Computed values

* low cristobalite (SiO<sub>2</sub>), +0.5% (001) biaxial strain: evGW0@PBEsol calculated E<sub>g</sub> (direct) 8.992 eV [expt.: unstrained SiO2 (P42/mnm): optical gap 8.75 eV (single crystal, 290 K, optical absorption threshold)]
* Al<sub>3</sub>PtY<sub>3</sub>Si<sub>2</sub> (P-62m): SevenNet-0 (machine-learned potential) compression modulus 85 GPa